When ordered Hf0.75Ti0.25P (P2/c, #13) is calculated with BEEF-vdW (remark: doubtful: it includes the strain energy of another functional's geometry), the energy per atom referenced to the P-6m2 structure is 75.90 meV atom⁻¹.

We ran HSE06 on ordered CdGeSb1.5P0.5 (C2, #5) (on the lattice of Zn2Ge2Sb3P) and found that its calculated E_gap is 0.92 eV.

When SnVSe4 (C2/m, #12) (on the lattice of VPtSe4) is calculated with HSE06, the calculated E_gap is 0.00 eV.

When Li12As2BiP (Imm2, #44) (-3.6% uniaxial strain along [010]) is calculated with PBEsol+D3(BJ), the average electron effective mass is 0.27 m_e.

When MnPdY (Pmma, #51) is calculated with WC (remark: not the ground state; doubtful: it includes the strain energy of another functional's geometry), the heat of formation is -0.21 eV per atom.

When AlNiTi6 (Pm-3, #200) is calculated with PET-OMat-S (machine-learned potential), the cell volume per atom is 15.9 Å^3/atom.

When Al6Pd (P4/mmm, #123) is calculated with HSE06, the cell volume per atom is 16.9 Å^3/atom.

When N-Nb2O5 (C2/m) is calculated with PET-OMat-S (machine-learned potential), the cell volume per atom is 14.8 Å^3/atom. As measured, Nb2O5 (C2/c) has a volume of 11.91 Å³/atom (diffraction).